{"formula": "SeO3 (selenium trioxide)", "sg": "R-3c", "xc": "r²SCAN", "volume [Å³ per atom]": 9.5, "experiment": "SeO3 (P-421c): volume = 15.32 Å³/atom (diffraction)"}
{"formula": "Hg4SeS3", "sg": "Pm", "xc": "rev-vdW-DF2", "volume [Å³ per atom]": 25.5}
{"formula": "Ti4FePd3", "sg": "P4/mmm", "xc": "r²SCAN", "volume [Å³ per atom]": 14.7}
{"formula": "W3Mo2S7Se3", "sg": "Cm", "xc": "rVV10", "volume [Å³ per atom]": 19.4}
{"formula": "Ge4SSe3", "sg": "Cmc2_1", "xc": "rev-vdW-DF2", "volume [Å³ per atom]": 22.9}
{"formula": "Zr2Ti2N3", "sg": "C2/m", "xc": "MACE-MPA-0 (machine-learned potential)", "volume [Å³ per atom]": 12.5}
{"formula": "BaIrPtS4O2", "sg": "C2", "xc": "r²SCAN", "volume [Å³ per atom]": 20.6}
{"formula": "GdAlF6", "sg": "Fm-3m", "xc": "SevenNet-0 (machine-learned potential)", "volume [Å³ per atom]": 16.7}
{"formula": "NbCuAl", "sg": "I4mm", "xc": "r²SCAN", "volume [Å³ per atom]": 14.7}
{"formula": "BaAuO2", "sg": "C2/m", "xc": "PBEsol", "volume [Å³ per atom]": 22.6}
{"formula": "Nb6Mo2CoNi3Cu4", "sg": "Fmm2", "xc": "r²SCAN", "volume [Å³ per atom]": 14.4}
{"formula": "Cd2Zn4S2TeSe3", "sg": "C2", "xc": "Stillinger-Weber (force field)", "volume [Å³ per atom]": 23.0}
{"formula": "Ta2Mo", "sg": "C2/m", "xc": "PET-OMAD-S (machine-learned potential)", "volume [Å³ per atom]": 16.8}
{"formula": "Li2IrBr6", "sg": "P-31m", "xc": "HSE06+D3(BJ)", "volume [Å³ per atom]": 24.0}
{"formula": "Ba2InGa3O8", "sg": "R-3m", "xc": "PBEsol", "volume [Å³ per atom]": 14.0}
{"formula": "Ti4HF7", "sg": "P-43m", "xc": "SevenNet-0 (machine-learned potential)", "volume [Å³ per atom]": 10.8}
{"formula": "V3MoN4", "sg": "P-6m2", "xc": "r²SCAN", "volume [Å³ per atom]": 8.9}
{"formula": "Li2CuTaTe4", "sg": "P-42m", "xc": "PET-OMat-S (machine-learned potential)", "volume [Å³ per atom]": 32.7}
{"formula": "MgScAu2Si2", "sg": "P-6m2", "xc": "PET-OMat-S (machine-learned potential)", "volume [Å³ per atom]": 17.8}
{"formula": "PbSnTe2", "sg": "P4/mmm", "xc": "MS1", "volume [Å³ per atom]": 32.8}
{"formula": "Pb4MgSe3S2", "sg": "P1", "xc": "PBEsol", "volume [Å³ per atom]": 26.0}
{"formula": "SnSiGe2", "sg": "P-3m1", "xc": "r²SCAN", "volume [Å³ per atom]": 25.1}
{"formula": "HfPdCu", "sg": "P4/mmm", "xc": "optPBE-vdW", "volume [Å³ per atom]": 16.3}
{"formula": "Rb2TiCl4Br2", "sg": "I4/mmm", "xc": "r²SCAN+D3(BJ)", "volume [Å³ per atom]": 28.4}